| crystal | symmetry | measured | functional | remark | result |
|---|---|---|---|---|---|
| KCo2S2 | I4/mmm | - | r2SCAN meta-GGA | the magnetic order is undecided | magnetic moment per atom 0.00 Bohr magnetons per atom |
| Ca2Mg3FeAs4 | P3m1 | - | r2SCAN meta-GGA | - | formation enthalpy -0.95 eV per atom |
| FeMn$_3$Sr$_2$As$_4$ | P3m1 | - | DFT (PBE) | - | volume 21.9 A^3/atom |
| B2 OsHf | - | volume = 16.99 Å³/atom (diffraction) | r2SCAN meta-GGA | - | volume 17.1 A^3/atom |
| zinc-blende MnSe | F-43m | MnSe (F-43m): band gap = 3.4 eV (film); MnSe (Fm-3m): density = 5.45 g/cm³ | HSE06 hybrid DFT | - | theoretical minimum direct band gap 3.30 eV; density ρ 4.32 g/cm^3 |
| BiMnAsO | P4/nmm | - | r2SCAN+rVV10 | - | theoretical band gap 0.37 eV |
| LiF | P63/mmc | - | r2SCAN meta-GGA | the crystal is unstable | anodic limit vs. Li 6.30 V |
| BaAc2O4 | I-42d | - | DFT (PBE) | - | volume 18.0 A^3/atom |
| WCr$_3$O$_6$ | R-3 | - | r2SCAN+U | - | volume 10.5 A^3/atom |
| AlCaBaF$_7$ | P-42$_1$m | - | r2SCAN meta-GGA | - | lattice mismatch strain on Si(001) (best symmetry-preserving match) 2.0 %; area of the smallest cell lattice-matched to silicon (001) to within 2% 30 Å²; misfit strain ε on Si(001) (optimal simple match with symmetry preserved) 2.0 %; misfit strain for the best simple lattice match to Si(001) 2.0 % |
| AlBO$_3$ | P2$_1$3 | - | r2SCAN meta-GGA | - | magnetic moment per atom 0.00 Bohr magnetons per atom |
| TcBa$_2$O$_4$ | I4/mmm | - | r2SCAN meta-GGA | - | lattice mismatch strain on Fe(001) (best symmetry-preserving match) 0.7 %; area of the smallest cell lattice-matched to iron (001) to within 2% 16 Å²; misfit strain ε on Fe(001) (optimal simple match with symmetry preserved) 0.7 %; misfit strain for the best simple lattice match to Fe(001) 0.7 % |